First-principles data

InNi3 (No. 194), uniaxially strained by -2.4% along [1-100]
functional: rev-vdW-DF2
theoretical band gap: 0.00 eV
lab value: unstrained InNi3 (P63/mmc): band gap = 0 eV (a metal, no gap)

AgAuSn8 (No. 21), under biaxial strain of +2% in the (100) plane
functional: PET-OMat-S (machine-learned potential)
strain energy per atom: 3.500 meV atom⁻¹
mean in-plane stress (negative in compression): 0.928 GPa

A15 Mo3Si (No. 223)
functional: PET-OMat-S (machine-learned potential)
formation energy: -0.33 eV atom⁻¹
lab value: formation enthalpy = -27.82 kcal/mol, or -0.3016 eV/atom (298 K)

ordered Mg0.5Zn0.5Lu (No. 123)
functional: PBEsol
resistivity ρ at 300 K: 46.2 uOhm cm

LaZnSi3 (I-4m2)
functional: r2SCAN
average DOS within approximately ±0.2 eV of the Fermi level: 0.430 states/eV per atom
Drude plasma energy ħω_p averaged over directions: 5.121 eV
bare in-plane plasma frequency ω_p,ab: 5.620 eV
c-axis Drude plasma frequency: 3.936 eV
(ρλ)_avg over directions: 13.65 10⁻¹⁶ Ω m²
product of resistivity and electron mean free path in the ab plane: 12.56 10⁻¹⁶ Ω m²

AgAuF6 (No. 149)
functional: SevenNet-0 (machine-learned potential)
arithmetic mean of the Voigt and Reuss shear moduli: 7.36 GPa
Young's modulus (Voigt–Reuss–Hill average): 20.30 GPa
elastic modulus C11: 32.33 GPa
elastic modulus C12: 20.98 GPa
elastic modulus C13: 26.59 GPa
elastic modulus C33: 53.22 GPa

Mo3TaTi2 (No. 10)
functional: SevenNet-0 (machine-learned potential)
bulk modulus B_0: 190 GPa

Br2Cl4Fr2NaSc (No. 139)
functional: PET-MAD-S 1.6 (machine-learned potential)
elastic modulus C44: 11.05 GPa
polycrystalline Poisson's ratio ν (Hill average): 0.240
longitudinal sound velocity v_l (polycrystalline): 2.888 km s⁻¹
polycrystalline shear wave velocity: 1.688 km s⁻¹
Debye temperature (elastic): 176.8 K